| Compound | Space group | System | Functional | Remark | Result | lab value |
|---|---|---|---|---|---|---|
| copper(I) gallium oxide (CuGaO2) | P-6m2, #187 | - | DFT (r2SCAN) | - | magnetic moment 0.00 μ_B/atom | - |
| MgCuPI | R3m, #160 | - | PBE+D3(BJ) | - | theoretical density 4.608 g/cm³; nearest-neighbor distance averaged over all atoms 2.545 Å; a-axis length 3.873 Å; unit-cell parameter c 20.45 Å; ⟨d⟩ from the I site to its 3 NNs 2.873 Å | - |
| ordered GeZr0.5Ti0.5O3 | Amm2, #38 | - | MACE-MPA-0 (machine-learned potential) | without LO-TO splitting | top zone-centre optical mode 654 1/cm | - |
| GaAl3P3As | Cm | +2% biaxial strain in the (001) plane, other dimensions held | GFN1-xTB (tight binding) | - | E(ε) − E(0) 7.996 meV/atom; average in-plane normal stress (+ tensile, − compressive) 2.823 GPa | - |
| PbZn5S6 | P3m1, #156 | at the lattice parameters of HgZn5S6 | DFT (PBE) | - | calculated band gap 0.76 eV | - |
| ordered Sn0.25Ge0.625Si0.125 | P3m1, #156 | - | hybrid DFT (HSE06) | - | calculated band gap 0.00 eV | - |
| body-centered cubic molybdenum | - | - | DFT (PBEsol) | - | cell volume per atom 15.3 Å3/atom | volume 15.58 Å³/atom (diffraction) |
| GeSe | - | sheet, +3% biaxial strain in its plane | hybrid DFT (HSE06) | doubtful | calculated lowest direct band-gap energy E_dir 1.598 eV | - |
| In3Ga2AlP6 | P3m1, #156 | - | DFT (PBEsol) | - | B0 74 GPa | - |
| GaBP2 | P3m1, #156 | (0001)-plane biaxial strain: -1% | DFT-LDA | - | E(ε) − E(0) 2.666 meV/atom; average in-plane normal stress (+ tensile, − compressive) -2.835 GPa | - |
| B4AsN3 | P-43m, #215 | - | DFT (PBEsol) | - | directional harmonic mean hole mass ⟨1/mh*⟩⁻¹ 0.378 m_e | - |
| CaMn2Si4O12 | C2, #5 | - | optB88-vdW | - | magnetic moment 0.42 μ_B/atom | - |
| SbB3P4 | Amm2, #38 | - | MACE-MPA-0 (machine-learned potential) | doubtful: it includes the strain energy of another functional's geometry | ΔEf 0.54 eV atom⁻¹ | - |
| ordered W0.5Mo0.5Te2 | P-6m2, #187 | - | B3LYP | - | calculated band gap 1.49 eV | - |
| TiNbCN | R3m, #160 | - | DFT (r2SCAN) | - | cell volume per atom 10.4 Å3/atom | - |
| wurtzite CdTe | P63mc | - | PET-MAD-S 1.6+D3(BJ) (machine-learned potential) | - | Voigt–Reuss–Hill shear modulus 12.85 GPa; Young's modulus E in the Hill approximation 34.81 GPa; single-crystal elastic constant C11 58.42 GPa; single-crystal elastic constant C12 32.96 GPa; single-crystal elastic constant C13 27.53 GPa; single-crystal elastic constant C33 67.17 GPa | CdTe (F-43m): shear modulus 14.2 GPa, Young's modulus 38.4 GPa |
| VZr2Se6 | P-3m1, #164 | - | rev-vdW-DF2 | - | mean density of states in a window of roughly ±0.2 eV centred on EF 0.352 states/eV per atom; near-EF spin polarization 59.50 %; largest atomic spin magnetic moment 1.282 Bohr magnetons | - |
| Fe2PBr | R-3m, #166 | - | WC | doubtful | mean density of states in a window of roughly ±0.2 eV centred on EF 0.529 states/eV per atom; near-EF spin polarization -65.42 % | - |
| Sc4InN5 | Immm | - | r2SCAN+rVV10 | - | electron effective mass 0.33 m_e | - |
| In2Ga2AsSb3 | Cm | +1.5% biaxial strain in the (001) plane | PET-OMat-S+D3(BJ) (machine-learned potential) | - | cell volume per atom 30.7 Å3/atom | - |
| In2GaAlS6 | P-6m2 | - | DFT-LDA | doubtful: the gap is so narrow that the bands may be inverted | directional harmonic mean hole mass ⟨1/mh*⟩⁻¹ 0.780 m_e | - |
| SnZn2PSb | P4mm | - | DFT (PBE) | - | mean density of states in a window of roughly ±0.2 eV centred on EF 0.330 states/eV per atom | - |
| ordered Mg0.75Zn0.25 | Pm-3m, #221 | - | rev-vdW-DF2 | - | mean density of states in a window of roughly ±0.2 eV centred on EF 0.402 states/eV per atom; avg. Fermi velocity vF 11.35 10⁵ m/s | - |
| NiCoB2 | P2_1/m, #11 | -1.5% uniaxial deformation along [100] | PET-OMAD-S (machine-learned potential) | - | cell volume per atom 7.6 Å3/atom | - |